Calculated properties

At the DFT-r2SCAN level, Zr2TiNi3PdAs4 (space group Pm, #6) shows an electric field gradient V_zz at Ti of -1.61 ×10²¹ V/m², a Ti quadrupolar asymmetry parameter η_Q of 0.73, an unsigned quadrupole coupling constant (QCC) of Ti of 9.61 MHz and a position of the highest-frequency peak in the titanium NQR spectrum of 1.94 MHz. According to DFT-HSE06, K4CrO4(NO3)2 (space group P21/c, #14) has a computed minimum direct energy gap of 4.74 eV and a computed band gap including spin-orbit coupling of 4.73 eV. At the DFT-r2SCAN level, Sc6Sn2P (space group P-62m, #189) shows an average Bader volume per Sc atom of 14.3 Å³, an average Bader volume per Sn atom of 39.8 Å³ and an average Bader volume per P atom of 31.2 Å³. At the r2SCAN+rVV10 level, La3BiNSe (space group P21/m, #11) shows a C_abs/V of a small sphere in water (400–700 nm) of 12 μm²/μm³ and a C_abs/V of a small sphere in water (700–1350 nm) of 6.7 μm²/μm³. According to r2SCAN+rVV10, InRhF6 (space group C2/m, #12) has an in-plane electron effective mass of 1.6 m_0, an electron density-of-states effective mass of 5.3 m_0, a N_c at 300 K of 3.1e+20 cm^-3, a CB1–CB2 separation of 0.25 eV, an effective mass of a hole (m*_h) of 11 m_0 and an effective hole mass in the layer plane of 7.8 m_0. According to r2SCAN+rVV10, C17H13F4NOS (space group P-1) has a CBM effective mass of 11.00 m_0. At the r2SCAN+rVV10 level, C10H17N3O5S (space group P21, #4) shows a CBM effective mass of 11.00 m_0. According to r2SCAN+rVV10, C10H11NTe (space group P-1, #2) has a cell volume per atom of 10 A^3/atom. Measurements on it find a volume of 11.24 Å³/atom (294 K, diffraction). According to DFT-r2SCAN, Ca3Al2Si4 (space group C2/m) has a C11 of 74.2 GPa, a C12 of 56.3 GPa, a C13 of 25.7 GPa, a C22 of 146 GPa, a C23 of 20.9 GPa and a C33 of 133 GPa. At the DFT-r2SCAN level, In4Ga5 (space group I4/mmm, #139) shows an electron occupation of the 4p subshell per gallium atom of 1.8 and a Ga 4p-band center vs. E_F (occupied states) of -3.87 eV. According to GW (G₀W₀@r2SCAN), alpha-B (space group R-3m) has a computed minimum direct energy gap of 2.51 eV, a QP weight at the VBM of 0.80 and a quasi-particle pole strength at the conduction band bottom of 0.82. When B (amorphous) is measured, the smallest direct gap is 2.08 eV (298 K, onset of direct absorption, tentative assignment, 0.37 um film, optical absorption). According to DFT-r2SCAN, ScZrCu (space group I4mm, #107) has a wavelength at the reflectance minimum of 740 nm and a reflectivity at the dip wavelength of 56 %.